WC gives KInI3 (R3) a theoretical band gap of 0.39 eV.

GGA-PBEsol gives Zr3PbBa2O9 (C2) (ε_biax = +3.6% in the (100) plane, all other strains zero) a theoretical band gap of 3.29 eV.

GGA-PBEsol gives Sr2SnO4 (strontium orthostannate) (P2_1/c) a theoretical band gap of 2.39 eV. In the lab, Sr2SnO4 (Cmce) shows an optical gap of 4.6 eV (roughly, at an unstated temperature, by optical absorption).

HSE predicts that ZnHg3Mg2S6 (P3m1) (at 0.5 GPa) has a theoretical band gap of 1.50 eV.

HSE predicts that UPS (P4/nmm) has a theoretical band gap of 0.00 eV. In experiments on it, the band gap is 0 eV (metallic, no gap).

HSE gives InCdZn2Ca2Ba (R3m) a theoretical band gap of 0.00 eV.

HSE06+D3(BJ) gives Bi2Te3-type indium(III) telluride (R-3m) (uniaxial [11-20] strain of +2.25%) a theoretical band gap of 0.00 eV. In experiments on unstrained In2Te3 (high-temperature, sphalerite, F-43m), the band gap is 1.04 eV (298 K).

rev-vdW-DF2 gives Sb2STe2 (Cm) a theoretical band gap of 0.30 eV.

r²SCAN predicts that TiV2NiSi2 (R-3m) has a theoretical band gap of 0.00 eV.

r²SCAN+rVV10 predicts that SnCaCl4 (C2/m) (ε_biax = +3.6% in the (100) plane, all other strains zero) has a theoretical band gap of 3.18 eV.

PBEsol+DMFT predicts that TaRuPb2O6 (P4/mmm) (ε_biax = +2% in the (110) plane, all other strains zero) has a theoretical band gap of 0.00 eV.

r²SCAN gives La4SiSbTe2 (Imma) a theoretical band gap of 0.00 eV.

HSE06+D3(BJ) predicts that MoW2S4Te2 (Cm) ([010] axis strained by +2%, remaining dimensions unchanged) has a theoretical band gap of 1.20 eV.

LDA gives Sc2Mg2S3Te2 (P-3m1) a theoretical band gap of 1.56 eV.

HSE predicts that Ag2ScAlSTe3 (P1) (on the lattice of Ag2AlGaSTe3) has a theoretical band gap of 2.21 eV.

HSE12s gives HfNb2WC4 (R3m) a theoretical band gap of 0.00 eV.